First-principles data

PbHgTeSe (#8); DFT-PBEsol; average volume per atom: 34.7 Å^3/atom
Cs5AuS2Se (P4/mmm); DFT-PBEsol; average volume per atom: 50.1 Å^3/atom
ZrV2S3Se3 (#156); rVV10; average volume per atom: 21.2 Å^3/atom
TiSn3C4 (#160); SCAN+rVV10; average volume per atom: 15.3 Å^3/atom
MoMnFeAl (P4mm); DFT-r2SCAN; average volume per atom: 12.4 Å^3/atom
KGaS2 (#15); DFT-PBEsol; average volume per atom: 26.4 Å^3/atom
BaSnWO6 (P312); r²SCAN+D3(BJ)-ATM; average volume per atom: 15.6 Å^3/atom
Ta5Mo3 (Cmmm); DFT-r2SCAN; average volume per atom: 17.0 Å^3/atom
rock-salt MgSe (#225), -2% strain applied along the [111] axis; DFT-r2SCAN; average volume per atom: 20.2 Å^3/atom
Ta3ZrW2 (#123), +3% strain applied along the [001] axis; DFT-HSE06; average volume per atom: 18.2 Å^3/atom
CaO2 (#15), +3% strain applied along the [010] axis; r²SCAN+D4; average volume per atom: 12.4 Å^3/atom
Ba2PdAgC (#123); DFT (LDA); average volume per atom: 25.3 Å^3/atom
NiPt3As8 (#148); SevenNet-l3i5 (machine-learned potential); average volume per atom: 18.1 Å^3/atom
RuPt (#123); SCAN; average volume per atom: 14.0 Å^3/atom
ordered Sn0.2Ge0.8S0.4Se0.6 (#160); DFT-r2SCAN (remark: doubtful: it relaxed to a cell whose proportions differ from the given one's by over 8%); average volume per atom: 23.7 Å^3/atom
LiYPdSi (#216); DFT-r2SCAN; average volume per atom: 16.6 Å^3/atom
ordered Mg0.5Cd0.5GeAs2 (#82), +1% strain applied along the [100] axis; DFT-HSE06; average volume per atom: 25.1 Å^3/atom
CuHg2InTe4 (#8); r²SCAN+SOC; average volume per atom: 32.6 Å^3/atom
SrGaB2S6 (#148); DFT-r2SCAN; average volume per atom: 21.5 Å^3/atom
NbIrCo (P63/mmc), +2.4% uniaxial strain along [11-20]; MS-PBEl; average volume per atom: 13.8 Å^3/atom
PdSiS4 (C2/m); r²SCAN+D3(BJ); average volume per atom: 18.5 Å^3/atom
NiAg3In2 (P2/m); DFT-r2SCAN; average volume per atom: 17.5 Å^3/atom
MgZnTe2 (Pmc21), -2.4% biaxial strain in the (100) plane; OFR2; average volume per atom: 29.6 Å^3/atom
ordered In0.6Al0.4P0.8Sb0.2 (#160); DFT-PBEsol; average volume per atom: 25.1 Å^3/atom
TiPt2Ga (P63/mmc); rev-vdW-DF2; average volume per atom: 16.1 Å^3/atom
Mg6ZrSn (#38); DFT-r2SCAN; average volume per atom: 22.2 Å^3/atom
MnRuSn4 (#97); MACE-MPA-0 (machine-learned potential); average volume per atom: 20.1 Å^3/atom
PdMg (R-3m); DFT-r2SCAN; average volume per atom: 15.7 Å^3/atom [observed: PdMg (Pm-3m): volume = 15.19 Å³/atom (diffraction)]
BaSrAgBi (#216), (111)-plane biaxial strain: +1.5%; AM05; average volume per atom: 34.4 Å^3/atom
Zr2TaIr (Cmmm); BEEF-vdW; average volume per atom: 19.3 Å^3/atom
Y2Zn6In (#164); PET-MAD-S 1.6 (machine-learned potential); average volume per atom: 18.6 Å^3/atom
BiO2 (#15); DFT (LDA); average volume per atom: 13.9 Å^3/atom [observed: volume = 13.98 Å³/atom (diffraction)]